thulium(III) nitrate (space group P21/c)
functional: r²SCAN+rVV10
volume: 11.8 Å³/atom

V2O3F (space group Amm2)
functional: r²SCAN+U
volume: 10.7 Å³/atom

Ca2IrGe2 (space group C2/m)
functional: r2SCAN
volume: 21.4 Å³/atom

C11H8Cl2N2OS (space group P-1)
functional: r²SCAN+rVV10
volume: 11.3 Å³/atom

Ca2Pd2P (space group C2/c)
functional: r2SCAN
volume: 19.8 Å³/atom

CaGaSi (space group I41md)
functional: r2SCAN
volume: 21.1 Å³/atom

BiHgSbS4 (space group C2/m)
functional: r²SCAN+rVV10
volume: 25.2 Å³/atom

In3BrCl5 (space group Cmmm)
functional: r²SCAN+rVV10
volume: 30.9 Å³/atom

Ba5Sr3 (space group Cmmm)
functional: r2SCAN
volume: 61.2 Å³/atom

Mo2O3(PO4)2 (space group Pnma)
functional: r2SCAN
volume: 13.4 Å³/atom
observed: volume = 13.79 Å³/atom (diffraction)

Ag2MgHgCl6 (space group R3)
functional: r2SCAN
volume: 23.2 Å³/atom

ScZn2 (space group P-62m)
functional: r2SCAN
volume: 17.0 Å³/atom

Na3DyEr2S6 (space group C2/m)
functional: r2SCAN
volume: 22.3 Å³/atom

Sn2SiSe4 (space group Cm)
functional: r²SCAN+rVV10
volume: 29.5 Å³/atom

NaLiFe2Cl8 (space group I-4m2)
functional: r²SCAN+U+rVV10
volume: 25.3 Å³/atom

manganese(II) metaphosphate (space group C2/c)
functional: r²SCAN+U
volume: 12.1 Å³/atom

La3FeWO6S3 (space group P63/m)
functional: r2SCAN
volume: 15.4 Å³/atom

Sc2Ti2Sb2N (space group I4/mmm)
functional: r2SCAN
volume: 18.3 Å³/atom

BaAcMnO4 (space group I4mm)
functional: r²SCAN+U
volume: 14.9 Å³/atom

TlAgSe (space group Pnma)
functional: r2SCAN
volume: 24.8 Å³/atom
observed: volume = 25.11 Å³/atom (diffraction)

C22H28I2N4O2PtS2 (space group P-1)
functional: r²SCAN+rVV10
volume: 10.9 Å³/atom

Sr5Ga6 (space group Cmmm)
functional: r2SCAN
volume: 29.8 Å³/atom

KNaTa2O6 (space group P4/mmm)
functional: r2SCAN
volume: 12.5 Å³/atom

Cs5AcO4 (space group C2/m)
functional: r²SCAN+rVV10
volume: 27.8 Å³/atom

Y3Mg3Cu2Au (space group P-62m)
functional: r2SCAN
volume: 21.9 Å³/atom

BaRhZn2In (space group P4/mmm)
functional: r2SCAN
volume: 24.7 Å³/atom

LiAcPt2In (space group I-4m2)
functional: r2SCAN
volume: 21.7 Å³/atom

Ce2VCdAs2O2 (space group P-4m2)
functional: r2SCAN
volume: 19.1 Å³/atom

Y3CBi (space group Cmmm)
functional: r2SCAN
volume: 24.3 Å³/atom

Sr3Ca2Pt2 (space group C2/c)
functional: r2SCAN
volume: 33.0 Å³/atom

Na3Sc2RuO6 (space group C2/m)
functional: r2SCAN
volume: 11.3 Å³/atom

VMnCoIr (space group Pmmm)
functional: r2SCAN
volume: 13.1 Å³/atom